ordered Cd0.4Zn0.6S (space group C2, No. 5), point defect Al_{Zn} (site 2 of 2), site fraction 1/9; r2SCAN; lattice parameter along the a axis: 12.40 Å; b-axis length: 5.622 Å; unit cell dimension c: 8.795 Å; mean dopant-site bond length (CN = 4): 2.284 Å; volumetric strain based on volume per atom: 1.474 %
intermetallic TaNbPt4Al10 (space group Cmmm, No. 65); HSE06; volume per atom: 15 Å³ per atom
Zr3Ni4As2Sb2 (space group I-42m, No. 121); SevenNet-0 (machine-learned potential); C44: 37.73 GPa; largest normal-mode wavenumber at the simulation cell's Brillouin-zone center: 225.6 1/cm; Voigt-Reuss-Hill Poisson ratio ν_VRH: 0.335; speed of sound (longitudinal, polycrystalline): 4.979 km/s; S-wave velocity of the polycrystalline material: 2.481 km/s; elastic Debye temperature θD: 309.2 K
CoPt3 (space group Pm-3m), Mn substituting for Pt, 1 in 24; r2SCAN; DOS near EF (about ±0.4 eV): 0.784 states/eV per atom; near-EF spin polarization: -16.34 %; net spin magnetisation per cell: 28.07 μ_B; largest atomic spin magnetic moment: 3.980 μ_B
V3PO7 (11-20) surface (space group R3m, No. 160), t_film = 4.0 Å; r2SCAN+D3(BJ)-ATM (remark: doubtful: it includes the strain energy of another functional's geometry); surface energy σ: 1.8 J/m²
intermetallic La4Sn3 (space group I-43d, No. 220), point defect Sb_{Sn}, site fraction 1/12; HSE06; DOS near EF (about ±0.4 eV): 0.526 states/eV per atom
zirconium manganese germanide Zr2Mn3Ge4 (space group Fmmm, No. 69); r2SCAN; DOS near EF (about ±0.4 eV): 0.358 states/eV per atom; near-EF spin polarization: 12.18 %; largest atomic spin magnetic moment: 2.627 μ_B
CaH4O2BrCl (space group Cm, No. 8); WC; volume per atom: 18 Å³ per atom
YPt2Sn, (10-10) film, about 12 Å thick, with Pd for the outermost Pt; HSE06; DOS near EF (about ±0.2 eV): 0.275 states/eV per atom
intermetallic Mo2Pd3 (space group I4/mmm, No. 139); PBEsol; volume per atom: 15 Å³ per atom
lithium niobium fluoride Li2NbF6 (space group P-31m, No. 162), (10-11) surface plane, t_film = 12.5 Å; SOGGA; WF: 3.8 eV
Ni2AuIn2 (space group P4/mbm), (100) surface, 6.9 Å film; r2SCAN (remark: doubtful: the k-mesh, or the interpolation on it, may be too coarse); WF: 4.2 eV
intermetallic Y4Ru2Ag, (0001) slab, ≈8-Å-thick layer with the outermost Y substituted by La, indices in the ordered crystal's lattice basis; PBEsol; calculated Eg: 0.0 eV
tantalum arsenide Ta3As (space group I-4, No. 82); r2SCAN; DOS near EF (about ±0.4 eV): 0.543 states/eV per atom
intermetallic Mg4YCu2 (space group R-3m, No. 166); OFR2 (remark: doubtful: it includes the strain energy of another functional's geometry); E_f: -0.1 eV/atom
Cr3S4-type Co3Se4; PBEsol; speed of sound (longitudinal, polycrystalline): 4.922 km/s; S-wave velocity of the polycrystalline material: 2.613 km/s; elastic Debye temperature θD: 350.2 K
MgYNiCu (space group F-43m), (110) surface, 6.9 Å film; HISS+SOC; WF: 3.2 eV
LaNiSiN (100) surface (space group P4/nmm, No. 129), t_film = 7.6 Å; r2SCAN+rVV10; DOS near EF (about ±0.2 eV): 0.545 states/eV per atom
TaW3Mo4 (space group Pmmm), V substituting for W (site 2 of 2), 1 in 12; r2SCAN; DOS near EF (about ±0.4 eV): 0.447 states/eV per atom
Ba2CaSeO6 (space group Fm-3m), (110) surface, 8.7 Å film; HSE06; ionization potential: 6.0 eV
Cu2CdSiSe2Te2 (space group Fmm2, No. 42); r2SCAN; E_f: -0.3 eV/atom
intermetallic Ta4NbW (110) surface (space group P4/mmm, No. 123), t_film = 6.9 Å; r2SCAN; surface energy σ: 2.7 J/m²
hafnium oxide HfO2 (space group Pmn2_1, No. 31), (100) surface plane, t_film = 8.5 Å; HSE06; electron affinity χ: 1.7 eV; vs experiment: HfO2 (phase not stated): electron affinity 2.5 eV
platinum nickel phosphide Pt6Ni5P (space group Immm, No. 71); PBEsol; volume per atom: 13 Å³ per atom
TaTiRu2 (space group P4/mmm); PBEsol; DOS near EF (about ±0.4 eV): 1.091 states/eV per atom; mixing energy relative to TiRu and TaRu in the Pm-3m structure: -20.74 meV/atom
intermetallic WAl5 (space group P6_322, No. 182); HSE06; DOS near EF (about ±0.4 eV): 0.158 states/eV per atom
scheelite-type BaWO4 (space group I41/a), Hf substituting for W, 1 in 8; HSE06; energy of substitution: 3.5 eV
barium strontium bismuth oxide Ba3SrBi4O10 (space group Pmc2_1, No. 26); r2SCAN; hole conductivity effective mass (directional harmonic mean): 1.658 m₀; mixing energy relative to Sr2Bi2O5 and Ba2Bi2O5 in the Pnma structure: 4.144 meV/atom
AlB2-type TiB2; r2SCAN; lattice parameter along the a axis: 3.025 Å; unit cell dimension c: 3.222 Å; vs experiment: a = 3.025, c = 3.226 Å (X-ray powder diffraction)
tungsten boride W3B2 (space group P4/mbm, No. 127), point defect Va_{W}^× (6-fold site), periodic cell with 30 atoms; rev-vdW-DF2; DOS near EF (about ±0.4 eV): 0.423 states/eV per atom
lanthanum platinum arsenide LaPtAs (space group P6_3/mmc, No. 194), point defect Al_{Pt}, site fraction 1/8; HSE06; DOS near EF (about ±0.4 eV): 0.383 states/eV per atom
titanium platinum palladium germanide Ti2PtPdGe2 (space group Pm, No. 6), point defect Va_{Ge}^× (site 7 of 8), periodic cell with 48 atoms; PBEsol (remark: doubtful); net spin magnetisation per cell: 0.200 μ_B; largest atomic spin magnetic moment: 0.035 μ_B